Computed values

We ran PET-MAD-S 1.6 (machine-learned potential) on GaLaSe₂ (Cmcm) and found that its cell volume per atom is 27.6 Å3/atom.
When WIr₃ZrHf (R3m) is calculated with r²SCAN+D3(BJ), the cell volume per atom is 16.9 Å3/atom.
When Ag5F3Br2 (C2/m) is calculated with DFT-PBEsol, the cell volume per atom is 17.5 Å3/atom.
In experiments on In (I4/mmm), the volume is 26.02 Å³/atom (diffraction). We ran r²SCAN-L on body-centered tetragonal indium and found that its cell volume per atom is 27.3 Å3/atom.
When Al₆Ag₂Ni₃Co (I4mm) is calculated with HISS, the cell volume per atom is 13.1 Å3/atom.
When Al₃Tl₆AgMg₂Ca₃ (F222) is calculated with SevenNet-l3i5 (machine-learned potential) (remark: doubtful: it relaxed to a cell whose proportions differ from the given one's by over 8%), the cell volume per atom is 26.1 Å3/atom.
We ran DFT-PBEsol on ordered Ba₀.₅Sr₀.₅Po (P4/mmm) and found that its cell volume per atom is 41.6 Å3/atom.
As measured, InNaSe2 (R-3m) has a volume of 23.79 Å³/atom (diffraction). When InNaSe₂ (R3̄m) is calculated with DFT-r2SCAN, the cell volume per atom is 24.1 Å3/atom.